Ti2O3F (P4/mmm) / r2SCAN+rVV10 / formation energy: -3.36 eV/atom
tetragonal RbTl2BrCl2 (P4/mmm) / r2SCAN+rVV10 / formation energy: -1.48 eV/atom
tetragonal SrIn4 (I4/mmm) / r2SCAN meta-GGA / formation energy: -0.41 eV/atom
cubic Fr2NaAsI6 (Fm-3m) / r2SCAN meta-GGA / formation energy: -1.07 eV/atom
SbIO6 (R-3) / r2SCAN+rVV10 / formation energy: -0.76 eV/atom
trigonal ZnC8 (P-3m1) / r2SCAN+rVV10 / formation energy: 0.04 eV/atom
monoclinic CuSnTaS5 (P21/m) / r2SCAN meta-GGA / formation energy: -0.72 eV/atom
orthorhombic cadmium silicon phosphide (CdSiP2) (Pna21) / r2SCAN meta-GGA / formation energy: -0.29 eV/atom; vs experimental value: CdSiP2 (I-42d): formation enthalpy -108.8 kJ/mol, or -0.2819 eV/atom
tetragonal polonium tetrachloride (PoCl4) (I41/amd) / r2SCAN+rVV10 / formation energy: -0.86 eV/atom
Lu2OsCl2 (R-3m), no spin / vdW-DF3-opt2 / formation energy: -1.24 eV/atom
monoclinic CaBeC (P21/c) / r2SCAN+rVV10 / formation energy: -0.16 eV/atom
monoclinic lead tin fluoride (PbSnF4) (P2/c) / r2SCAN+rVV10 / formation energy: -2.54 eV/atom
Ag2CO3 (P21/m) / HSE06 hybrid DFT / formation energy: -0.79 eV/atom; vs experimental value: formation enthalpy -505.8 kJ/mol, or -0.8737 eV/atom (298 K)
hexagonal rhenium diboride / r2SCAN meta-GGA / formation energy: -0.46 eV/atom
tetragonal strontium orthoplumbate (Sr2PbO4) (I4/mmm) / HSE06 hybrid DFT / formation energy: -1.97 eV/atom; vs experimental value: Sr2PbO4 (Pbam): formation enthalpy -1565 kJ/mol (powder, 298.15 K, isoperibol solution calorimetry in 6M HCl)
MgAg2 (Cmcm) / r2SCAN meta-GGA / formation energy: -0.14 eV/atom